{"formula": "Ir2MnGa", "sg": "P4/mmm, No. 123", "xc": "HSE", "total magnetic moment per atom [Bohr magnetons per atom]": 1.1}
{"formula": "InAl2NP2", "sg": "Imm2", "xc": "EV93", "conduction-band effective mass [m_0]": 0.20}
{"formula": "Cs2RbKF4", "sg": "P2/m", "xc": "HSE", "lowest zone-centre optic mode frequency (negative when imaginary) [cm-1]": 45.16}
{"formula": "SnGeSSe3", "sg": "Pm", "xc": "GGA-PBEsol", "remark": "doubtful: it includes the strain energy of another functional's geometry", "formation enthalpy [eV atom⁻¹]": -0.2}
{"formula": "Ca3MgC4N8", "sg": "R-3m, No. 166", "xc": "HSE06+BSE", "E_b^exc of the direct-exciton ground state [eV]": 0.952, "n(589 nm) with excitonic effects": 1.926}
{"formula": "ordered Mg0.75Zn0.25Te", "sg": "P-43m, No. 215", "case": "+3% biaxial strain in the (111) plane", "xc": "r²SCAN", "volume [Å^3/atom]": 34}
{"formula": "LaAgGa2Al", "sg": "Imm2, No. 44", "xc": "optB88-vdW", "D(E) averaged from about 0.2 eV below to about 0.2 eV above E_F [states/eV per atom]": 0.255}
{"formula": "NaH4WNS4", "sg": "I-4, No. 82", "xc": "r2SCAN+D3(BJ)", "remark": "without LO-TO splitting", "maximum zone-center phonon frequency (no LO-TO splitting) [cm-1]": 3314}
{"formula": "α-V2O5", "case": "+1.5% biaxial strain in the (100) plane", "xc": "LDA", "remark": "doubtful: it relaxed to a cell whose proportions differ from the given one's by over 8%", "volume [Å^3/atom]": 12, "lab value": "unstrained V2O5 (Pmmn): volume 12.80 Å³/atom (292 K, diffraction)"}
{"formula": "SrRuTeO6", "sg": "P312, No. 149", "xc": "GGA-PBEsol", "volume [Å^3/atom]": 14}
{"formula": "MgHg4STe4", "sg": "Imm2, No. 44", "case": "-3% uniaxial strain along [001]", "xc": "HISS", "calculated direct gap E_g,dir [eV]": 0.695, "energy relative to the unstrained structure [meV per atom]": 2.392, "uniaxial tensile stress (negative in compression) [GPa]": -0.760}
{"formula": "ZnCdGe2P3As", "sg": "P1, No. 1", "case": "on the lattice of ZnCdSi2P3As", "xc": "r²SCAN", "calculated band-gap energy [eV]": 1.2}
{"formula": "Cu2SnSiO6", "sg": "Pmm2", "xc": "HSE", "remark": "not the ground state; without LO-TO splitting", "maximum zone-center phonon frequency (no LO-TO splitting) [cm-1]": 1007}
{"formula": "ordered ZnSe0.5Te0.5", "sg": "P3m1, No. 156", "xc": "GGA-PBEsol", "Debye temperature (elastic) [K]": 241.2}
{"formula": "Mo3In", "sg": "P4/mmm, No. 123", "xc": "GGA-PBEsol", "volume [Å^3/atom]": 17}
{"formula": "MgBe2Zn2S5", "sg": "R3m", "xc": "TASK", "calculated direct gap E_g,dir [eV]": 4.590}
{"formula": "Ba2IrZnO6", "sg": "Fm-3m", "case": "at 3 GPa", "xc": "AM05+U", "remark": "not the ground state", "total magnetic moment per atom [Bohr magnetons per atom]": 0.2}
{"formula": "MoRu3Al2", "sg": "P4/mmm, No. 123", "xc": "SG4", "compression modulus [GPa]": 245}
{"formula": "BaMg2S3", "sg": "Immm, No. 71", "xc": "WC", "remark": "doubtful: it includes the strain energy of another functional's geometry", "formation enthalpy [eV atom⁻¹]": -1.7}
{"formula": "Mg2NBr", "sg": "R3m, No. 160", "xc": "r²SCAN", "volume [Å^3/atom]": 16}
{"formula": "Sc3Li2Zn", "sg": "P4/mmm, No. 123", "xc": "HSE", "remark": "without LO-TO splitting", "maximum zone-center phonon frequency (no LO-TO splitting) [cm-1]": 373}
{"formula": "ReB2", "sg": "R-3m, No. 166", "case": "+1.6% biaxial strain in the (10-10) plane", "xc": "GGA-PBEsol", "volume [Å^3/atom]": 9, "lab value": "unstrained ReB2 (P63/mmc): volume 9.08 Å³/atom (diffraction)"}
{"formula": "LiFeF6", "sg": "R-3, No. 148", "xc": "r²SCAN", "remark": "without LO-TO splitting", "maximum zone-center phonon frequency (no LO-TO splitting) [cm-1]": 680}
{"formula": "Hg3SSeTe", "sg": "Cm", "xc": "SevenNet-0 (machine-learned potential)", "remark": "without LO-TO splitting", "maximum zone-center phonon frequency (no LO-TO splitting) [cm-1]": 220}
{"formula": "Ta2V3Cr", "sg": "R-3m, No. 166", "xc": "MACE-MPA-0 (machine-learned potential)", "compression modulus [GPa]": 245}
{"formula": "4H-SiC", "sg": "P63mc", "case": "-1.5% biaxial strain in the (10-10) plane", "xc": "EDIP (force field)", "volume [Å^3/atom]": 10, "lab value": "unstrained SiC (R3m): volume 10.33 Å³/atom (diffraction)"}
{"formula": "K2NaH2F", "sg": "Cm, No. 8", "case": "-2.4% biaxial strain in the (001) plane", "xc": "HSE", "calculated band-gap energy [eV]": 4.5}
{"formula": "CaLa2Ga3", "sg": "P4/mmm, No. 123", "case": "+2.4% uniaxial strain along [001], other dimensions held", "xc": "r²SCAN", "lowest zone-centre optic mode frequency (negative when imaginary) [cm-1]": 55.07}
{"formula": "GdCuO2", "sg": "P63/mmc, No. 194", "case": "at 1.5 GPa", "xc": "EV93", "total magnetic moment per atom [Bohr magnetons per atom]": 1.8}
{"formula": "ilmenite-type MnNiO3", "case": "-2% biaxial strain in the (0001) plane", "xc": "r2SCAN+rVV10", "calculated band-gap energy [eV]": 1.9, "lab value": "MnNiO3 (rhombohedral, R-3): band gap 2.2 eV (nanostructure, UV-visible absorption)"}
{"formula": "CdAlBiTe", "sg": "Cm, No. 8", "xc": "HSE", "volume [Å^3/atom]": 34}
{"formula": "KNaCa2Cl2Br4", "sg": "Amm2", "xc": "GGA-PBEsol", "low-frequency dielectric constant": 8}